With GW (G₀W₀@PBE), we obtain for Hf3ZrO8 in P1 (+1.5% biaxial strain in the (001) plane) a computed minimum vertical band gap of 5.916 eV.

Calculations on monoclinic SnSSe in C2/m (+1% [010] uniaxial strain) with GW (G₀W₀@PBE) yield a computed minimum vertical band gap of 1.491 eV.

Calculations on YAlO3 in R-3c (+0.75% biaxial strain in the (0001) plane) with r2SCAN yield a computed minimum vertical band gap of 5.646 eV.

Calculations on rhombohedral GaInSc2O6 in R3 (-2% [0001] uniaxial strain) with revPBE yield a computed minimum vertical band gap of 3.457 eV.

With PBE0@PBE, we obtain for Sn3S5Se in P3m1 (-0.75% biaxial strain in the (0001) plane) a computed minimum vertical band gap of 2.691 eV.

Calculations on H in Cmce with PBE0 yield a computed minimum vertical band gap of 12.16 eV. Experiment gives H2 (solid, P63/mmc) a band gap of 15.0 eV (solid molecular hydrogen).

With GW (G₀W₀@PBE), we obtain for cubic LaAlO3 in Pm-3m (+2% uniaxial strain along [110], other dimensions held) a computed minimum vertical band gap of 4.729 eV. As measured, unstrained LaAlO3 (R-3c) has a band gap of 5.6 eV (single crystal, optical measurement).

Calculations on orthorhombic magnesium chloride (MgCl2) in Pnnm with GW (G₀W₀@PBE) yield a computed minimum vertical band gap of 7.607 eV. Experimentally, MgCl2 (R-3m) has a band gap of 9.2 eV.

Calculations on trigonal Al4Te2SeS in P3m1 (ε_biax = -1.5% in the (0001) plane) with PBE+D3 yield a computed minimum vertical band gap of 1.383 eV.

Calculations on trigonal CrMoS2Se2 in P3m1 with LDA (VWN) (remark: doubtful: the gap is so narrow that the bands may be crossed or inverted) yield a computed minimum vertical band gap of 0.669 eV.

With LDA, we obtain for h-boron nitride (-3% [1-100] uniaxial strain) a computed minimum vertical band gap of 3.493 eV. As measured, BN (hexagonal (layered), P63/mmc) has a smallest direct gap of 6.42 eV (film, 300 K, photocurrent excitation spectroscopy).

Calculations on cubic Ga4ZnMgO8 in F-43m with HSE06@PBE yield a computed minimum vertical band gap of 4.382 eV. As measured, Zn0.5Mg0.5Ga2O4 (alloy, spinel, Fd-3m) has a band gap of 4.75 eV (single crystal).